DFT results

[r2SCAN] ZrBaS3 [#167]: volume = 25.2 Å³/atom
[PET-OMAD-S (machine-learned potential)] HgCu2SiSe2Te2 [#42]: bulk modulus = 58 GPa
[rev-vdW-DF2] Ga2SrB2N [#139], at 5 gigapascals: density of states within about 0.2 eV of the Fermi level = 0.201 states/eV per atom
[rMS-RPBEl] Al3Pd2La [#191]: volume = 18.7 Å³/atom; vs experimental value: volume 18.51 Å³/atom (diffraction)
[HSE06] KClF6 [#148]: calculated smallest direct gap = 4.486 eV
[PBEsol] Cd5SeTe4 [#119]: elastic Debye temperature = 163.8 K
[r2SCAN] IrCuAl4 [R-3m]: phonon-limited resistivity at 300 K = 9.2 μΩ cm
[r2SCAN] PtLa2Te [#166]: density = 7.972 g/cm³, mean distance to the nearest neighbour = 3.079 Å, lattice constant a = 4.318 Å, lattice constant c = 23.23 Å, mean distance from the Te site to its 6 nearest neighbours = 3.336 Å
[PBEsol] Sn3InLu2O6 [#12]: density = 7.818 g/cm³, mean distance to the nearest neighbour = 2.227 Å, lattice constant a = 5.757 Å, lattice constant b = 9.966 Å, lattice constant c = 7.055 Å, β of the conventional cell = 105.8 °
[MS-B86bl] Cu4PtRuMg2 [#139]: calculated band gap = 0.00 eV
[r2SCAN] Zn2Hg2Se3Te [#5]: mean electron mass = 0.04 m_e
[RS-DDH] CIn4Cl6O [#160]: calculated smallest direct gap = 3.647 eV
[r2SCAN+rVV10] CrNb6 [#12], -1% strain applied along the [100] axis: volume = 16.9 Å³/atom
[r2SCAN] InAl3N2As2 [Cm]: volume = 16.8 Å³/atom
[r2SCAN] AuGeP [#160]: volume = 21.8 Å³/atom
[LDA] AgCd2GaSe4 [I-42m]: lowest optical phonon at the zone centre (negative if imaginary) = 24.87 cm⁻¹
[r2SCAN] SnHfGe2O8 [#65]: volume = 10.8 Å³/atom
[HSE12s] Zn3La [#59]: calculated band gap = 0.00 eV
[PET-MAD-S 1.6 (machine-learned potential)] Bi3Ca4Au4Sb [#215]: bulk modulus = 56 GPa
[PBEsol] CdKSbCl6 [#149], -3% (0001) biaxial strain: lowest optical phonon at the zone centre (negative if imaginary) = 36.07 cm⁻¹, mean electronic relative permittivity = 3.267, long-wavelength refractive index (mean over directions) = 1.808, birefringence (extraordinary less ordinary index) = -0.193
[HSE06] Si2CGe [#122]: calculated band gap = 1.17 eV
[r2SCAN+SOC] GaIn3P2Sb2 [#12], cell parameters taken from In3GaAs2Sb2: density of states within about 0.2 eV of the Fermi level = 0.448 states/eV per atom
[PET-MAD-S 1.6 (machine-learned potential)] TiAl2 [Cmmm], -2% biaxial strain in the (100) plane (remark: without LO-TO splitting): top optical phonon = 372 cm-1
[LDA] Sn7C [#8]: volume = 27.7 Å³/atom